Benchmark for RbMnO4 (Pnma)

### Density
| source | value | notes |
|---|---|---|
| expt. | 3.235 g/cm³ | 283.55 K |
| HSE | 3.085 g/cm³ | calculated |
| r²SCAN | 3.31 g/cm³ | calculated |

### Volume
| source | value | notes |
|---|---|---|
| expt. | 17.42 Å³/atom | diffraction |
| r²SCAN | 17.1 Å³/atom | calculated |
| HSE | 18.34 Å³/atom | calculated |
| GGA-PBEsol | 17.11 Å³/atom | calculated |
| PET-OMat-S (machine-learned potential) | 18.83 Å³/atom | calculated |